Calculated properties

The (1 1 0) surface plane of cubic boron phosphide (film thickness 11.2 Å) was studied in rev-vdW-DF2, where its IP equals 5.75 eV.

The (11-20) surface plane of trigonal GaAlN2 (P3m1, #156) (film thickness 4.7 Å) was studied in PBE+D3(BJ), where its IP equals 5.43 eV.

The (11-20) surface plane of trigonal In2PSb (P3m1, #156) (film thickness 4.3 Å) was studied in LDA, where its IP equals 5.41 eV.

Within LAK, the (100) surface of Al5As2Sb3 (I-4m2) (8.5 Å film) is found to have an IP of 5.10 eV.

As measured, SiO2 (amorphous) has an ionisation energy of 9.4 eV. The (10-10) surface of α-quartz SiO2 (P3121) (15.9 Å film) was studied in r2SCAN, where its IP equals 7.64 eV.

Within BLYP+D3(BJ), a sheet of BiSbSeTe2 (C2/m) (1 layer) is found to have an IP of 4.89 eV.

Within rev-vdW-DF2, a sheet of tetragonal BiMoN3 (P4mm, #99) (1-layer) (remark: doubtful) is found to have an IP of 8.38 eV.

Within PW91, the (1 1 0) surface plane of tetragonal CdZnTe2 (I-42d, #122) (film thickness 6.7 Å) is found to have an IP of 5.26 eV.

Measurements on the (110) surface of InP (F-43m) find an ionisation energy of 5.69 eV ((110) face, photoelectric threshold). Within HSE06@PBE, the (1 1 0) surface plane of zinc-blende indium phosphide (film thickness 8.4 Å) is found to have an IP of 5.63 eV.

Within r²SCAN+rVV10, the (11-20) surface plane of O3-sodium cobalt oxide (R-3m, #166) (film thickness 8.7 Å) is found to have an IP of 3.70 eV.

The (1 0 0) surface plane of monoclinic SnSi3 (C2/m, #12) (9.9 Å film with H-terminated surfaces) was studied in AM05, where its IP equals 4.56 eV.

Within rev-vdW-DF2, a sheet of orthorhombic SnGeSe2 (Pmc21, #26) (4L) (remark: doubtful) is found to have an IP of 4.93 eV.